crystal & space group & case & theory & mean atomic volume [Å³ per atom] & measured \\
\hline
rocksalt lithium iodide & - & +2% strain applied along the [001] axis & PBE & 27.9 & unstrained LiI (Fm-3m): volume = 27.00 Å³/atom (diffraction) \\
NaInO2 & R-3m & -1.5% uniaxial strain along [0001] & PBE+D4 & 12.5 & - \\
B20 PtAl & - & at a pressure of 5 GPa & PET-OMAD-S (machine-learned potential) & 14.0 & - \\
D019 ZrNi$_{3}$ & #194 & - & PET-OMat-S (machine-learned potential) & 13.1 & volume = 13.27 Å³/atom (diffraction) \\
W7Mo & P-4m2 & - & PBEsol & 15.9 & - \\
Cu2ZnO3 & P-3m1 & - & SevenNet-l3i5 (machine-learned potential) & 9.7 & - \\
Ta$_{2}$NbN$_{3}$ & #155 & biaxial ε$_{∥}$ = +3.6%, (0001) plane & r2SCAN & 11.5 & - \\
TiMoCu2 & Pmmm & - & vdW-DF2 & 15.0 & - \\
ZnTe & F-43m & - & PBE & 29.5 & volume = 28.08 Å³/atom (diffraction) \\
rocksalt lead sulphide & - & biaxial ε$_{∥}$ = +1.5%, (001) plane & PBEsol & 26.4 & unstrained PbS (Fm-3m): volume = 26.15 Å³/atom (diffraction) \\
indium metal (In) & #139 & - & PET-MAD-S 1.6 (machine-learned potential) & 26.0 & volume = 26.14 Å³/atom (diffraction) \\
PtS & P42/mmc & - & r2SCAN & 18.7 & volume = 18.36 Å³/atom (diffraction) \\
CaAuAs & F-43m & - & PBEsol & 22.8 & - \\
boron nitride (BN) & #216 & biaxial ε$_{∥}$ = +1%, (001) plane & PBEsol & 6.0 & unstrained BN (F-43m): volume = 5.91 Å³/atom (diffraction) \\
mercury difluoride (HgF$_{2}$) & #225 & - & PBEsol & 14.2 & volume = 14.17 Å³/atom (diffraction) \\
ordered In$_{0.5}$Al$_{0.5}$P & #166 & - & PBEsol & 18.1 & - \\
B2 nickel monoaluminide & - & - & WC & 11.8 & volume = 11.96 Å³/atom (diffraction) \\
L12 Pt3Zn & Pm-3m & - & PBEsol & 14.5 & volume = 14.75 Å³/atom (diffraction) \\
LiH & Fm-3m & - & PBEsol & 7.9 & volume = 8.16 Å³/atom (diffraction) \\
CaMg$_{2}$Sb$_{2}$ & #164 & biaxial ε$_{∥}$ = -0.5%, (0001) plane & PET-OMAD-S+D3(BJ) (machine-learned potential) & 26.2 & unstrained CaMg2Sb2 (P-3m1): volume = 28.51 Å³/atom (diffraction) \\
rocksalt thallous chloride & - & - & PET-OMAD-S (machine-learned potential) & 31.7 & TlCl (Pm-3m): volume = 29.68 Å³/atom (diffraction) \\
B2 ZrRu & Pm-3m & - & WC & 17.0 & volume = 17.16 Å³/atom (diffraction) \\
SrMg$_{2}$Sb$_{2}$ & #164 & - & r2SCAN & 30.4 & volume = 29.96 Å³/atom (diffraction) \\
YLuNi$_{2}$Sb$_{2}$ & #115 & - & LDA & 19.4 & - \\
AuAg & #123 & - & PBEsol & 16.8 & - \\
zincblende aluminium arsenide & - & - & AM05 & 23.0 & volume = 22.67 Å³/atom (diffraction) \\
Li$_{2}$AgGe & #216 & - & LDA & 14.1 & Li2AgGe (R-3m): volume = 15.20 Å³/atom (150 K, diffraction) \\
B3 zinc monoxide & - & +2% strain applied along the [001] axis & PBE+D3(BJ) & 12.1 & unstrained ZnO (P63mc): volume = 11.80 Å³/atom (diffraction) \\
body-centered cubic metallic lithium & - & - & PBEsol & 20.2 & volume = 21.05 Å³/atom (20 K, diffraction) \\
ε-cobalt monosilicide & - & at a pressure of 3 GPa & GFN1-xTB (tight binding) & 11.3 & - \\
AlB2-type magnesium diboride & #191 & - & WC & 9.7 & volume = 9.68 Å³/atom (diffraction) \\
alpha-elemental tin & #227 & - & PET-OMAD-S (machine-learned potential) & 34.8 & volume = 34.19 Å³/atom (diffraction) \\